Simulation summary

## B2 PdCu in Pm-3m
r²SCAN+rVV10 results
remark: doubtful
density of states within about 0.2 eV of the Fermi level: 0.597 states/eV per atom

## NbZr2TiO8 in P-4m2
r2SCAN meta-GGA results
remark: doubtful: it includes the strain energy of another functional's geometry
formation energy: -3.3 eV per atom

## SnSi7C8 in Cm, at 3 GPa
DFT (PBEsol) results
calculated smallest direct gap: 1.547 eV

## wurtzite CdS in P63mc, +2% biaxial strain in the (10-10) plane
DFT (PBEsol) results
lattice constant c: 6.855 Å
density: 4.753 g/cm³
mean distance to the nearest neighbour: 2.533 Å
shortest distance from S to its first shell of neighbours: 2.533 Å
longest distance from S to its first shell of neighbours: 2.550 Å
strain normal to the (10-10) plane: -2.248 %
observed: unstrained CdS (greenockite, hexagonal, P63mc): density = 4.82 g/cm³; unstrained CdS (hexagonal, P63mc): a = 4.135, c = 6.749 Å

## SiGe in P-6m2
GFN1-xTB (tight binding) results
shear modulus (Hill average): 38.19 GPa
Young's modulus (Hill average): 98.57 GPa
elastic constant C11: 134.6 GPa
elastic constant C12: 57.80 GPa
elastic constant C13: 43.30 GPa

## Ge1 Mo1 Si1 in I4mm, (110) biaxial strain, ε = -1.2%
MACE-MPA-0 (machine-learned potential) results
volume: 14 Å³ per atom

## Bi1 In1 S2 Te1 in Imm2, under 1 GPa pressure
DFT (PBE) results
longest distance from S to its first shell of neighbours: 2.671 Å
change in volume: -13.36 %

## alpha-tin monoxide
rev-vdW-DF2 results
volume: 18 Å³ per atom
observed: volume = 17.46 Å³/atom (diffraction)

## MgCd2Zn2Te5 in R3m
optB88-vdW results
calculated smallest direct gap: 0.664 eV

## Ba4 Hf3 S12 Zr1 in P-1, uniaxially strained by -2% along [001]
PET-OMat-S+D3(BJ) (machine-learned potential) results
energy relative to the unstrained cell: 3.499 meV/atom
uniaxial stress, positive in tension: -2.352 GPa

## Mg1 O4 Zn3 in I-42m, (100) biaxial strain, ε = +1.5%
PET-OMat-S+D3(BJ) (machine-learned potential) results
lowest optical phonon at the zone centre (negative if imaginary): 132.5 cm⁻¹

## Sc4AlGaN6 in C2
DFT (PBE) results
remark: without LO-TO splitting
highest zone-center phonon frequency: 650 cm⁻¹

## LuTaO4 in I41md
SevenNet-0 (machine-learned potential) results
formation energy: -3.3 eV per atom

## willemite-II Si3N4 in I-43d, +2.4% biaxial strain in the (111) plane
GFN1-xTB (tight binding) results
mean electron effective mass: 0.81 electron masses
observed: Si3N4 (amorphous): electron mass = 0.5 m_e (film, approximate value)

## In7 Nb1 in Im-3m
LDA (VWN) results
calculated band gap: 0.0 eV

## sodium manganese trifluoride in Pm-3m
TPSS results
mean electron effective mass: 0.56 electron masses

## S2 Se6 Sn3 Ti1 in P3m1
DFT-LDA results
volume: 23 Å³ per atom

## Ge2 Pb1 Si1 in P-4m2, uniaxially strained by +1% along [110]
DFT (PBEsol) results
lattice constant a: 4.161 Å
lattice constant c: 5.997 Å
density: 6.087 g/cm³
mean distance to the nearest neighbour: 2.512 Å
shortest distance from Ge to its first shell of neighbours: 2.455 Å
longest distance from Ge to its first shell of neighbours: 2.684 Å

## lanthanum monosilicide in Cmcm
r2SCAN meta-GGA results
remark: without LO-TO splitting
highest zone-center phonon frequency: 305 cm⁻¹

## Ge5HfN8 in R-3m
SevenNet-l3i5+D3(BJ) (machine-learned potential) results
lowest optical phonon at the zone centre (negative if imaginary): 72.68 cm⁻¹

## AgAlTe2 in Amm2
PBE+D3 results
volume: 27 Å³ per atom
observed: AgAlTe2 (I-42d): volume = 29.31 Å³/atom (diffraction)

## Ca1 Ce1 Cu1 O4 in Aem2
DFT-LDA results
density of states within about 0.4 eV of the Fermi level: 0.354 states/eV per atom

## Hg1 Na4 P2 in R-3m
DFT-LDA results
remark: doubtful: it includes the strain energy of another functional's geometry
formation energy: -0.4 eV per atom

## cubic perovskite YAlO3 in Pm-3m
optB88-vdW results
volume: 10 Å³ per atom
observed: YAlO3 (P63/mmc): volume = 12.34 Å³/atom (diffraction)